Mo3WTa3 [R3m, #160] was studied in PBEsol (remark: doubtful: the k-mesh, or the interpolation on it, may be too coarse), where its density of electronic states g(E) within roughly 0.2 eV on either side of the Fermi level equals 0.482 states/eV per atom. cinnabar cadmium(II) telluride [P3_221, #154] (using the HgTe cell parameters) was studied in BLYP+D3(BJ) (remark: doubtful), where its direction-averaged hole mass mh (harmonic mean) equals 3.094 mₑ. In experiments on unstrained CdTe (zincblende, F-43m), the hole mass is 0.63 m_e (300 K). Within PBEsol, β-trisilicon tetranitride ((10-10) plane strained biaxially by -1.6%) is found to have a lowest q = 0 optical phonon frequency ν_opt (minus sign if imaginary) of 170.2 cm⁻¹ and a relative permittivity εr (electronic contribution, averaged over directions) of 4.295. In the lab, unstrained Si3N4 (P63/m) shows an electronic permittivity of 4. FeNiKAs2 [I-4m2, #119] was studied in PBEsol (remark: doubtful: it includes the strain energy of another functional's geometry), where its enthalpy of formation equals -0.37 eV atom⁻¹. Within CHGNet 0.3.0+D3(BJ) (machine-learned potential), Ga3In2AlAs6 [P31m, #157] is found to have a volume of 24.5 Å3/atom. VTaO4 [P-4m2] was studied in PBE, where its enthalpy of formation equals -2.43 eV atom⁻¹. Ba2SbI [P4/mmm] was studied in revPBE+D3(BJ), where its density of electronic states g(E) within roughly 0.2 eV on either side of the Fermi level equals 0.109 states/eV per atom. Within rev-vdW-DF2, PbBr2 [Pnma] (-2% uniaxial strain along [100]) is found to have an a of 7.389 Å, a lattice parameter b of 4.494 Å, a c-axis lattice parameter of 12.99 Å, a mass per unit volume of 5.650 g/cm^3, an average distance from each atom to its closest neighbor of 3.041 Å and a shortest center-to-vertex distance in the Pb coordination polyhedron of 3.041 Å. Measurements on unstrained PbBr2 (orthorhombic, Pnma) find a density of 6.69 g/cm³ (298 K). brookite titanium(IV) oxide ((001) plane strained biaxially by -4.5%, remaining dimensions unchanged) was studied in PBE, where its strain energy per atom equals 67.58 meV/atom and its mean in-plane stress (negative in compression) equals -22.95 GPa. ordered Sr0.5Ca0.5TiO3 [I4mm, #107] was studied in MACE-MPA-0 (machine-learned potential), where its enthalpy of formation equals -3.27 eV atom⁻¹. Within LDA, molybdenum [Im-3m, #229] is found to have a volume of 15.1 Å3/atom. In experiments on it, the volume is 15.59 Å³/atom (diffraction). A nanosheet of zirconium(IV) selenide was studied in optB88-vdW, where its electron affinity equals 5.28 eV. beta-elemental tantalum [P4_2/mnm, #136] was studied in PBEsol, where its a equals 10.13 Å, its c-axis lattice parameter equals 5.284 Å, its mass per unit volume equals 16.63 g/cm^3, its average distance from each atom to its closest neighbor equals 2.704 Å and its shortest Ta nearest-neighbor distance equals 2.634 Å. As measured, it has a = 10.194, c = 5.313 Å (tetragonal beta-uranium type, X-ray diffraction) and a density of 16.326 g/cm³ (β). Within PBE, Nb4CN3 [Pm-3m] (on the lattice of Hf4CN3) is found to have a B0 of 208 GPa. Within HSE06@PBE, aluminium arsenide [F-43m, #216] (using the AlP cell parameters) is found to have a theoretical Eg (direct) of 3.786 eV. In the lab, unstrained AlAs (zincblende, F-43m) shows a smallest direct gap of 3.03 eV (300 K, excitonic gap, high impurity content, photoluminescence). Within RPBE, AlCuNi [F-43m, #216] is found to have a volume of 14.8 Å3/atom. Within AM05, paraelectric caesium dihydrogen phosphate (-4.5% axial strain along [001] at fixed cross-section) is found to have a strain energy per atom of 3.860 meV/atom and a σ (uniaxial, tension positive) of -2.109 GPa. Within PBE+U, NiGdSi3 [P2/m, #10] is found to have an a of 3.965 Å, a lattice parameter b of 3.985 Å, a c-axis lattice parameter of 10.73 Å and a lattice parameter β (conventional cell) of 100.6 deg. ordered TiGe0.5Si1.5 [C222, #21] (+2.4% axial strain along [001] at fixed cross-section) was studied in PBE, where its average distance from each atom to its closest neighbor equals 2.572 Å, its shortest center-to-vertex distance in the Ge coordination polyhedron equals 2.580 Å and its largest Ge–ligand distance in the first coordination shell equals 2.900 Å. Within PBE, PbSi2 [P3m1, #156] is found to have a volume of 27.0 Å3/atom. HfCrC2 [P4/mmm] was studied in PBEsol (remark: not the ground state), where its enthalpy of formation equals -0.22 eV atom⁻¹. Within LDA, HfTaSe4 [P-6m2, #187] (using the TaMoSe4 cell parameters) is found to have a density of electronic states g(E) within roughly 0.2 eV on either side of the Fermi level of 0.602 states/eV per atom. ordered InGa0.5Al0.5O3 [Cm, #8] was studied in LAK, where its direction-averaged hole mass mh (harmonic mean) equals 2.413 mₑ. Within LDA, ordered Sn0.5Ge0.25Si0.25O2 [Cmm2, #35] (remark: doubtful: it includes the strain energy of another functional's geometry) is found to have an enthalpy of formation of -2.23 eV atom⁻¹.